Computed values

## tetragonal Fe5Co4Ni (#123)
EAM (force field) results
bulk modulus: 174 GPa

## hexagonal SiSn (#186)
GFN1-xTB (tight binding) results
bulk modulus: 63 GPa

## rhombohedral Hg3Al2S6 (#146)
SevenNet-l3i5 (machine-learned potential) results
bulk modulus: 36 GPa

## orthorhombic MnPdCoNi5 (#25)
MACE-MPA-0 (machine-learned potential) results
bulk modulus: 181 GPa

## trigonal LiCaGaAs2 (#156)
DFT-PBE results
bulk modulus: 44 GPa

## tetragonal thallium monoselenide (#140)
DFT-PBE results
bulk modulus: 21 GPa
experiment: bulk modulus 26.8 GPa (TlSe type (TlSe I), polycrystal, 298 K, high-pressure X-ray diffraction)

## trigonal CdMgSSe (#156)
DFT-PBE results
bulk modulus: 49 GPa

## SiGe (C2/m)
DFT-PBEsol results
bulk modulus: 81 GPa

## CdCl2-type cobalt chloride
r²SCAN+rVV10 results
bulk modulus: 28 GPa
experiment: bulk modulus 22.9 GPa

## orthorhombic Mg3Cd2O5 (#71), same cell size and shape as Mg3Zn2O5
DFT-PBE results
bulk modulus: 240 GPa

## orthorhombic RuCoNi2Al4 (#47)
PET-OMat-S (machine-learned potential) results
bulk modulus: 171 GPa

## rhombohedral InGaAl2S6 (#146)
MACE-MPA-0+D3(BJ) (machine-learned potential) results
bulk modulus: 96 GPa

## Al5P3As2 (R3m)
MACE-MPA-0 (machine-learned potential) results
bulk modulus: 91 GPa

## tetragonal Nb2SiC (#123)
DFT-r2SCAN results
bulk modulus: 205 GPa

## CsBr (P63/mmc)
DFT-r2SCAN results
bulk modulus: 9 GPa
experiment: CsBr (B2 (CsCl-type), Pm-3m): bulk modulus 15.7 GPa

## rhombohedral Li2Ca4ZnCd (#166)
DFT-PBE results
bulk modulus: 28 GPa

## rhombohedral In3AlO6 (#146)
SevenNet-l3i5+D3(BJ) (machine-learned potential) results
bulk modulus: 171 GPa

## monoclinic Mo4S4SeTe3 (#6)
PET-OMat-S+D3(BJ) (machine-learned potential) results
bulk modulus: 51 GPa

## cubic W7Co (#229)
EAM (force field) results
bulk modulus: 269 GPa

## 4H-Ge (P63/mmc), started as P63/mmc
GFN1-xTB (tight binding) results
bulk modulus: 70 GPa
experiment: Ge (diamond, Fd-3m): bulk modulus 75 GPa (single crystal, adiabatic)

## LaAg (Pm-3m), on the lattice of LaHg
PET-MAD-S 1.6 (machine-learned potential) results
bulk modulus: 38 GPa
experiment: unstrained LaAg (Pm-3m): bulk modulus 48.9 GPa (270 K, from measured elastic constants)

## BiAl3O6 (Pm)
SevenNet-l3i5 (machine-learned potential) results
bulk modulus: 72 GPa

## rhombohedral Nb5Mo3 (#155)
PET-OMat-S (machine-learned potential) results
bulk modulus: 199 GPa

## ScTaCl8 (P2)
PET-OMat-S+D3(BJ) (machine-learned potential) results
bulk modulus: 12 GPa

## orthorhombic KLaTi2O6 (#38)
SevenNet-0+D3(BJ) (machine-learned potential) results
bulk modulus: 147 GPa

## anatase-type zirconia
rigid-ion Morse (force field) results
bulk modulus: 201 GPa
experiment: ZrO2 (P21/c): bulk modulus 187 GPa (single crystal, average of single-crystal elastic constants from Brillouin scattering)

## tetragonal Sn5STe4 (#139)
PET-OMAD-S (machine-learned potential) results
bulk modulus: 44 GPa

## YTaO4 (Cmmm)
MACE-MPA-0 (machine-learned potential) results
bulk modulus: 171 GPa

## Pt (Fm-3m)
DFT (LDA) results
bulk modulus: 312 GPa
experiment: bulk modulus 278 GPa

## monoclinic AgInW2O8 (silver indium tungstate) (#3)
PET-OMAD-S+D3(BJ) (machine-learned potential) results
bulk modulus: 138 GPa

## rhombohedral Co2Au3 (#166)
MACE-MPA-0 (machine-learned potential) results
bulk modulus: 151 GPa

## kyanite (Al2SiO5)
PET-MAD-S 1.6+D3(BJ) (machine-learned potential) results
bulk modulus: 184 GPa
experiment: bulk modulus 193 GPa (kyanite, with K' = 4)